Calculated properties

At the PBEsol level, GaSiO3 in P-31m (+2.25% shear strain between [0001] and [11-20]) (remark: without LO-TO splitting) shows a highest optical phonon frequency at Γ of 800 cm^-1.
At the PBEsol level, Na2SrAsF in P4/mmm (remark: without LO-TO splitting) shows a highest optical phonon frequency at Γ of 299 cm^-1.
According to LDA, BaSrGe2O6 in Fm-3m (remark: without LO-TO splitting) has a highest optical phonon frequency at Γ of 768 cm^-1.
At the PBEsol level, Be2CdHgSe4 in I-4 (remark: without LO-TO splitting) shows a highest optical phonon frequency at Γ of 500 cm^-1.
At the PBEsol level, LiO in P-6m2 (remark: without LO-TO splitting) shows a highest optical phonon frequency at Γ of 836 cm^-1. In experiments on LiO (P63/mmc), the highest zone-centre phonon is 790 cm⁻¹ (powder, Raman).
At the PET-OMAD-S (machine-learned potential) level, ordered W1.5Mo0.5Ru in Cmmm (on the lattice of Nb3MoRu2) (remark: without LO-TO splitting) shows a highest optical phonon frequency at Γ of 209 cm^-1.
According to PET-OMAD-S (machine-learned potential), MgZrIrAl in F-43m (remark: without LO-TO splitting) has a highest optical phonon frequency at Γ of 325 cm^-1.
At the PBEsol level, SrRuIrSi2 in I-4m2 (remark: without LO-TO splitting) shows a highest optical phonon frequency at Γ of 385 cm^-1.
At the r²SCAN level, SrPbHf2O6 in Imm2 (-1% uniaxial strain along [001]) (remark: without LO-TO splitting) shows a highest optical phonon frequency at Γ of 816 cm^-1.
At the PBEsol level, TaTi2SiC4 in P3m1 (-1.6% uniaxial strain along [0001]) (remark: without LO-TO splitting) shows a highest optical phonon frequency at Γ of 757 cm^-1.
At the PET-OMat-S (machine-learned potential) level, quartz-type AlAsO4 (+1.5% biaxial strain in the (0001) plane, other dimensions held) (remark: without LO-TO splitting) shows a highest optical phonon frequency at Γ of 987 cm^-1.
At the PET-OMAD-S (machine-learned potential) level, VPdNi2Ge2 in P4mm (at 5 GPa) (remark: without LO-TO splitting) shows a highest optical phonon frequency at Γ of 312 cm^-1.
According to r²SCAN, NaAg4Cl5 in I4/mmm (remark: without LO-TO splitting) has a highest optical phonon frequency at Γ of 198 cm^-1.
According to PBEsol, CaCuGeH in P4/nmm (remark: without LO-TO splitting) has a highest optical phonon frequency at Γ of 907 cm^-1.
At the PET-MAD-S 1.6 (machine-learned potential) level, beta-Sn in I41/amd (remark: without LO-TO splitting) shows a highest optical phonon frequency at Γ of 116 cm^-1. As measured, Sn (I41/amd) has a highest zone-centre phonon of 132.5 cm⁻¹ (β-Sn, Γ5 mode, neutron scattering).
According to rev-vdW-DF2, LaIrGe2Sn in I4mm (remark: without LO-TO splitting) has a highest optical phonon frequency at Γ of 240 cm^-1.
At the optB88-vdW level, AuI in Cmme (remark: without LO-TO splitting) shows a highest optical phonon frequency at Γ of 189 cm^-1.
At the r²SCAN level, YTlGeBr6 in P312 (remark: without LO-TO splitting) shows a highest optical phonon frequency at Γ of 198 cm^-1.
According to r²SCAN, TiNiCo4 in F-43m (remark: doubtful; without LO-TO splitting) has a highest optical phonon frequency at Γ of 388 cm^-1.
At the HSE06 level, ZrVSn in I4/mmm (remark: without LO-TO splitting) shows a highest optical phonon frequency at Γ of 284 cm^-1.
At the SevenNet-0 (machine-learned potential) level, Cd2Fe3Si in R-3m (+2.4% biaxial strain in the (0001) plane) (remark: without LO-TO splitting) shows a highest optical phonon frequency at Γ of 390 cm^-1.
At the PBEsol level, SnPbGe3Si3 in Pm (+1.6% biaxial strain in the (001) plane) (remark: without LO-TO splitting) shows a highest optical phonon frequency at Γ of 345 cm^-1.
According to PBEsol, Cu3TaS2Te2 in Cmm2 (remark: without LO-TO splitting) has a highest optical phonon frequency at Γ of 403 cm^-1.
At the HSE06 level, In4Al2AsPSb4 in C2 (remark: without LO-TO splitting) shows a highest optical phonon frequency at Γ of 346 cm^-1.